Calculated properties

With DFT-r2SCAN, we obtain for MnNiIr2 [P4/mmm] a maximum local moment m_max of 3.25 Bohr magnetons, a magnetization of 0.00 T, a modulus of the electron spin polarization P(EF) of 0.0 % and a FM stabilisation energy against the most favourable competing order of -195 meV per magnetic atom.
With r²SCAN+U, we obtain for FeThI5Br [P-1] a maximum local moment m_max of 3.60 Bohr magnetons, a magnetization of 0.00 T and a FM stabilisation energy against the most favourable competing order of -1 meV per magnetic atom.
With r²SCAN+U, we obtain for Sr3Co2IrO9 [Cm] a maximum local moment m_max of 1.04 Bohr magnetons, a magnetization of 0.00 T and a FM stabilisation energy against the most favourable competing order of -10 meV per magnetic atom.
Calculations on Mn5Co7Si4 [P-43m] with DFT-PBE yield a maximum local moment m_max of 2.81 Bohr magnetons, a magnetization of 1.18 T, a modulus of the electron spin polarization P(EF) of 100 % and a FM stabilisation energy against the most favourable competing order of 110 meV per magnetic atom.
Calculations on HfWIr2Si2 [P21/m] with DFT-r2SCAN yield a maximum local moment m_max of 0.29 Bohr magnetons, a magnetization of 0.04 T, a modulus of the electron spin polarization P(EF) of 27 % and a FM stabilisation energy against the most favourable competing order of 4 meV per magnetic atom.
Calculations on CeAlSi [I4_1md] with DFT-r2SCAN (remark: the magnetic order is undecided) yield a maximum local moment m_max of 0.94 Bohr magnetons, a magnetization of 0.18 T, a modulus of the electron spin polarization P(EF) of 34 % and a FM stabilisation energy against the most favourable competing order of 0.0 meV per magnetic atom. Experiment gives CeAlSi (I41md) an ordered moment of 1.2 μB (single crystal, for Ce, 1.4 K, single-crystal neutron diffraction).
Calculations on FeBrCl2 [Pnnm] with r²SCAN+rVV10 yield a maximum local moment m_max of 3.85 Bohr magnetons, a magnetization of 0.00 T and a FM stabilisation energy against the most favourable competing order of -119 meV per magnetic atom.
With DFT-r2SCAN, we obtain for Sr3Bi2Co2O9 [Imm2] a maximum local moment m_max of 2.52 Bohr magnetons, a magnetization of 0.00 T, a modulus of the electron spin polarization P(EF) of 0.0 % and a FM stabilisation energy against the most favourable competing order of -167 meV per magnetic atom.
With r²SCAN+U, we obtain for Na2CoTiO4 [P2/c] a maximum local moment m_max of 2.61 Bohr magnetons, a magnetization of 0.00 T and a FM stabilisation energy against the most favourable competing order of -1 meV per magnetic atom.
Calculations on Cs3NiCl5 [C2/m] with r²SCAN+U yield a maximum local moment m_max of 1.66 Bohr magnetons, a magnetization of 0.00 T and a FM stabilisation energy against the most favourable competing order of -7 meV per magnetic atom.
Calculations on LiCrTe2 [P-3m1] with r²SCAN+rVV10 yield a maximum local moment m_max of 3.18 Bohr magnetons, a magnetization of 0.00 T and a FM stabilisation energy against the most favourable competing order of -4 meV per magnetic atom. In experiments on it, the ordered moment is 2.36 μB (for Cr, 4 K, neutron powder diffraction).
Calculations on EuTeS3 [R3c] with r²SCAN+rVV10 (remark: the magnetic order is undecided) yield a maximum local moment m_max of 6.77 Bohr magnetons, a magnetization of 0.59 T and a FM stabilisation energy against the most favourable competing order of 1 meV per magnetic atom.